Calculated properties

## 3R-TaS2
r²SCAN+rVV10 results
formation enthalpy: -1.21 eV per atom
measured: TaS2 (hexagonal): formation enthalpy -354 kJ/mol (298 K)

## Ba5AgSi2O in I4/mcm
r²SCAN+rVV10 results
G-modulus: 11 GPa
E: 30 GPa

## MnAuHg in Amm2
r2SCAN results
density ρ: 13.22 g/cm³
energy relative to competing phases: 88 meV atom⁻¹
cohesive energy (E_coh): 2.50 eV per atom
density of states at the Fermi energy: 0.35 per eV per atom

## (010) Ba3NTe surface in Cmcm
r2SCAN results
work function φ: 1.92 eV

## LiGdSi2N4 in I-4
r2SCAN results
computed Eg: 3.82 eV

## Mg2W3N5 in P-6m2
r2SCAN results
density ρ: 11.35 g/cm³
energy relative to competing phases: 78 meV atom⁻¹
cohesive energy (E_coh): 6.01 eV per atom
density of states at the Fermi energy: 0.15 per eV per atom

## Dy6Ni16Ge7 in Fm-3m
r2SCAN results
G-modulus: 64 GPa
E: 168 GPa

## (010) Cs2InGaSe4 surface in C2
r2SCAN results
specific surface energy: 0.10 J m⁻²

## Fe4As5Te3 in P1
r2SCAN results
maximum local magnetic moment: 1.09 μB
μ0M: 0.00 T
energetic preference for ferromagnetism over the lowest-lying alternative ordering: -150 meV per magnetic atom

## LuSc3Al8 in R3m
r2SCAN results
mean energy for a set of vacant lattice sites: 1.77 eV

## CsSnCl3 in Pna21
r²SCAN+rVV10 results
volume: 33.5 Å³/atom
measured: CsSnCl3 (Pm-3m): volume 33.35 Å³/atom (diffraction)

## (110) Zr2N surface in P4/mmm
r2SCAN results
work function φ: 3.18 eV

## WC-type MoN in P-6m2, (30-31) surface
r2SCAN results
specific surface energy: 1.84 J m⁻²

## Pt in P63/mmc
LDA results
formation enthalpy: 0.03 eV per atom

## Li5BiMgSn5O16 in C2221
r2SCAN results
density ρ: 5.54 g/cm³
energy relative to competing phases: 24 meV atom⁻¹
cohesive energy (E_coh): 4.55 eV per atom

## Zn3Ga6Ge2SiAs3P9 in Cm
r2SCAN results
bulk modulus: 83 GPa